We ran DFT (PBEsol) on niobium monoselenide in #187 and found that its phonon-limited resistivity at 300 K along the best direction is 14.10 μΩ cm, its ratio of the highest to the lowest resistivity by direction is 1.94 and its resistivity at 300 K of a square wire 8 nm wide is 20.4 μΩ cm.
We ran DFT (PBEsol) on YRuPO in #129 and found that its phonon-limited resistivity at 300 K along the best direction is 34.42 μΩ cm, its ratio of the highest to the lowest resistivity by direction is 36.12, its phonon-limited resistivity at 77 K by Ziman's formula is 7.57 μΩ cm, its rise of the phonon-limited resistivity with temperature at 300 K is 0.38 % per K, its Drude lifetime of the electrons at 300 K is 11.7 fs and its plasma energy in PBEsol is 2.86 eV.
We ran DFT (PBEsol) on CaNi2Ge2 in I4/mmm and found that its phonon-limited resistivity at 300 K along the best direction is 15.68 μΩ cm, its ratio of the highest to the lowest resistivity by direction is 1.19, its phonon-limited resistivity at 77 K by Ziman's formula is 3.16 μΩ cm, its rise of the phonon-limited resistivity with temperature at 300 K is 0.36 % per K, its Drude lifetime of the electrons at 300 K is 9.9 fs and its plasma energy in PBEsol is 5.30 eV.
When ZrN (Fm-3m) is measured, the plasma energy is 8.08 eV (film, Drude-Lorentz fit to a published dielectric function). When B1 zirconium nitride is calculated with DFT (PBEsol), the phonon-limited resistivity at 300 K along the best direction is 11.10 μΩ cm, the ratio of the highest to the lowest resistivity by direction is 1.00, the phonon-limited resistivity at 77 K by Ziman's formula is 0.92 μΩ cm, the rise of the phonon-limited resistivity with temperature at 300 K is 0.44 % per K, the Drude lifetime of the electrons at 300 K is 5.5 fs and the plasma energy in PBEsol is 8.92 eV.
When AcOsN₂ in #123 is calculated with DFT (PBEsol), the phonon-limited resistivity at 300 K along the best direction is 6.69 μΩ cm, the ratio of the highest to the lowest resistivity by direction is 5.35, the phonon-limited resistivity at 77 K by Ziman's formula is 1.27 μΩ cm, the rise of the phonon-limited resistivity with temperature at 300 K is 0.413 % per K, the Drude lifetime of the electrons at 300 K is 14.3 fs and the plasma energy in PBEsol is 6.10 eV.
We ran DFT (r2SCAN) on Sr₄GaGe₃ in #25 and found that its phonon-limited resistivity at 300 K along the best direction is 30.71 μΩ cm, its ratio of the highest to the lowest resistivity by direction is 30.56, its phonon-limited resistivity at 77 K by Ziman's formula in r2SCAN is 9.70 μΩ cm, its rise of the phonon-limited resistivity with temperature at 300 K in r2SCAN is 0.35 % per K, its Drude lifetime of the electrons at 300 K in r2SCAN is 18.9 fs and its plasma energy in r2SCAN is 2.22 eV.
We ran DFT (r2SCAN) on Ti₂CSb in #194 and found that its phonon-limited resistivity at 300 K along the best direction is 22.47 μΩ cm.
We ran DFT (r2SCAN) on CaSnAs in P4/nmm and found that its phonon-limited resistivity at 300 K along the best direction is 23.60 μΩ cm, its ratio of the highest to the lowest resistivity by direction is 5.71, its phonon-limited resistivity at 77 K by Ziman's formula in r2SCAN is 6.62 μΩ cm, its rise of the phonon-limited resistivity with temperature at 300 K in r2SCAN is 0.35 % per K, its Drude lifetime of the electrons at 300 K in r2SCAN is 8.0 fs and its plasma energy in r2SCAN is 4.33 eV.
When ScMg₂NbC in #156 is calculated with DFT (PBEsol), the phonon-limited resistivity at 300 K along the best direction is 16.40 μΩ cm, the ratio of the highest to the lowest resistivity by direction is 6.48, the phonon-limited resistivity at 77 K by Ziman's formula is 2.60 μΩ cm, the rise of the phonon-limited resistivity with temperature at 300 K is 0.40 % per K, the Drude lifetime of the electrons at 300 K is 22.9 fs and the plasma energy in PBEsol is 3.06 eV.
We ran DFT (PBEsol) on NaCu2Si in R-3m and found that its phonon-limited resistivity at 300 K along the best direction is 7.32 μΩ cm, its ratio of the highest to the lowest resistivity by direction is 7.25, its phonon-limited resistivity at 77 K by Ziman's formula is 1.83 μΩ cm, its rise of the phonon-limited resistivity with temperature at 300 K is 0.36 % per K, its Drude lifetime of the electrons at 300 K is 13.3 fs and its plasma energy in PBEsol is 5.99 eV.
When ZrTl in #123 is calculated with DFT (r2SCAN), the phonon-limited resistivity at 300 K along the best direction is 11.56 μΩ cm, the ratio of the highest to the lowest resistivity by direction is 2.57, the phonon-limited resistivity at 77 K by Ziman's formula in r2SCAN is 2.63 μΩ cm, the rise of the phonon-limited resistivity with temperature at 300 K in r2SCAN is 0.35 % per K, the Drude lifetime of the electrons at 300 K in r2SCAN is 11.6 fs and the plasma energy in r2SCAN is 5.40 eV.
We ran DFT (PBEsol) on CaZn in #221 and found that its phonon-limited resistivity at 300 K along the best direction is 14.85 μΩ cm, its ratio of the highest to the lowest resistivity by direction is 1.00, its phonon-limited resistivity at 77 K by Ziman's formula is 3.00 μΩ cm, its rise of the phonon-limited resistivity with temperature at 300 K is 0.35 % per K, its Drude lifetime of the electrons at 300 K is 9.4 fs and its plasma energy in PBEsol is 5.93 eV.
When YAg₂ in #139 is calculated with DFT (PBEsol), the phonon-limited resistivity at 300 K along the best direction is 10.17 μΩ cm, the ratio of the highest to the lowest resistivity by direction is 1.14, the phonon-limited resistivity at 77 K by Ziman's formula is 2.03 μΩ cm, the rise of the phonon-limited resistivity with temperature at 300 K is 0.35 % per K, the Drude lifetime of the electrons at 300 K is 22.1 fs and the plasma energy in PBEsol is 4.56 eV.
When YSn in #63 is calculated with DFT (PBEsol), the phonon-limited resistivity at 300 K along the best direction is 14.53 μΩ cm, the ratio of the highest to the lowest resistivity by direction is 4.91 and the resistivity at 300 K of a square wire 8 nm wide is 22.3 μΩ cm.
When LiAl3 in P4/mmm is calculated with DFT (r2SCAN), the phonon-limited resistivity at 300 K along the best direction is 5.25 μΩ cm, the ratio of the highest to the lowest resistivity by direction is 2.91, the phonon-limited resistivity at 77 K by Ziman's formula in r2SCAN is 0.66 μΩ cm, the rise of the phonon-limited resistivity with temperature at 300 K in r2SCAN is 0.397 % per K, the Drude lifetime of the electrons at 300 K in r2SCAN is 11.3 fs and the plasma energy in r2SCAN is 8.01 eV.
When Ni₂InSb in #51 is calculated with DFT (r2SCAN), the phonon-limited resistivity at 300 K along the best direction is 6.33 μΩ cm, the ratio of the highest to the lowest resistivity by direction is 2.25, the phonon-limited resistivity at 77 K by Ziman's formula in r2SCAN is 1.62 μΩ cm, the rise of the phonon-limited resistivity with temperature at 300 K in r2SCAN is 0.356 % per K, the Drude lifetime of the electrons at 300 K in r2SCAN is 18.0 fs and the plasma energy in r2SCAN is 5.38 eV.
We ran DFT (PBEsol) on LaThB2N2 in Amm2 and found that its phonon-limited resistivity at 300 K along the best direction is 6.52 μΩ cm, its ratio of the highest to the lowest resistivity by direction is 11.50, its phonon-limited resistivity at 77 K by Ziman's formula is 0.74 μΩ cm, its rise of the phonon-limited resistivity with temperature at 300 K is 0.487 % per K, its Drude lifetime of the electrons at 300 K is 20.5 fs and its plasma energy in PBEsol is 4.70 eV.
We ran DFT (PBEsol) on NaPtH₃ in #221 and found that its phonon-limited resistivity at 300 K along the best direction is 1.38 μΩ cm, its ratio of the highest to the lowest resistivity by direction is 1.00, its phonon-limited resistivity at 77 K by Ziman's formula is 0.05 μΩ cm, its rise of the phonon-limited resistivity with temperature at 300 K is 0.90 % per K, its Drude lifetime of the electrons at 300 K is 59.9 fs and its plasma energy in PBEsol is 7.69 eV.
We ran DFT (r2SCAN) on Ni₃Ga₂Ge in #191 and found that its phonon-limited resistivity at 300 K along the best direction is 4.90 μΩ cm, its ratio of the highest to the lowest resistivity by direction is 4.42, its phonon-limited resistivity at 77 K by Ziman's formula in r2SCAN is 1.52 μΩ cm, its rise of the phonon-limited resistivity with temperature at 300 K in r2SCAN is 0.37 % per K, its Drude lifetime of the electrons at 300 K in r2SCAN is 16.0 fs and its plasma energy in r2SCAN is 5.50 eV.
When NbTc₂Ge in #225 is calculated with DFT (PBEsol), the phonon-limited resistivity at 300 K along the best direction is 15.94 μΩ cm, the ratio of the highest to the lowest resistivity by direction is 1.00, the phonon-limited resistivity at 77 K by Ziman's formula is 2.08 μΩ cm, the rise of the phonon-limited resistivity with temperature at 300 K is 0.37 % per K, the Drude lifetime of the electrons at 300 K is 15.9 fs and the plasma energy in PBEsol is 4.39 eV.
We ran DFT (PBEsol) on TiWTc2 in Fm-3m and found that its phonon-limited resistivity at 300 K along the best direction is 7.33 μΩ cm, its ratio of the highest to the lowest resistivity by direction is 1.00 and its resistivity at 300 K of a square wire 8 nm wide is 27.3 μΩ cm.
We ran DFT (PBEsol) on rock-salt TiC in Fm-3m and found that its phonon-limited resistivity at 300 K along the best direction is 12.49 μΩ cm, its ratio of the highest to the lowest resistivity by direction is 1.00 and its resistivity at 300 K of a square wire 8 nm wide is 35.2 μΩ cm.
We ran DFT (PBEsol) on rock salt scandium monoselenide in #225 and found that its phonon-limited resistivity at 300 K along the best direction is 42.89 μΩ cm, its ratio of the highest to the lowest resistivity by direction is 1.00, its phonon-limited resistivity at 77 K by Ziman's formula is 8.44 μΩ cm, its rise of the phonon-limited resistivity with temperature at 300 K is 0.35 % per K, its Drude lifetime of the electrons at 300 K is 3.1 fs and its plasma energy in PBEsol is 6.11 eV.
When LiIr in #187 is calculated with DFT (r2SCAN), the phonon-limited resistivity at 300 K along the best direction is 6.66 μΩ cm, the ratio of the highest to the lowest resistivity by direction is 286.08, the phonon-limited resistivity at 77 K by Ziman's formula in r2SCAN is 1.76 μΩ cm, the rise of the phonon-limited resistivity with temperature at 300 K in r2SCAN is 0.354 % per K, the Drude lifetime of the electrons at 300 K in r2SCAN is 9.4 fs and the plasma energy in r2SCAN is 7.23 eV.